silver phosphide (Ag3P11) (space group Cm), biaxially strained by -4.5% in the (001) plane; r²SCAN; V/N 19.4 Å3/atom; vs observed: unstrained Ag3P11 (Cm): volume = 20.31 Å³/atom (diffraction)
lead mercury zinc telluride (PbHgZnTe3) (space group I4mm), at 4 GPa; r²SCAN; V/N 27.1 Å3/atom
La2Pt4Al3Si (space group P-4m2); PET-OMat-S (machine-learned potential); V/N 19.4 Å3/atom
Cr4CN (space group I-4m2); N12; V/N 9.5 Å3/atom
titanium bismuth iron oxide (TiBi2FeO6) (space group R-3); PBEsol; V/N 12.1 Å3/atom
α-PbO2-type tin dioxide (space group Pbcn); vdW-DF; V/N 13.1 Å3/atom; vs observed: SnO2 (P42/mnm): volume = 11.97 Å³/atom (diffraction)
ordered Cd0.25Zn0.75S (space group I-42m); PET-OMat-S (machine-learned potential); V/N 21.6 Å3/atom
Ge6Se5Te (space group C2/m), [010] axis strained uniaxially by +0.5%; r²SCAN; V/N 23.7 Å3/atom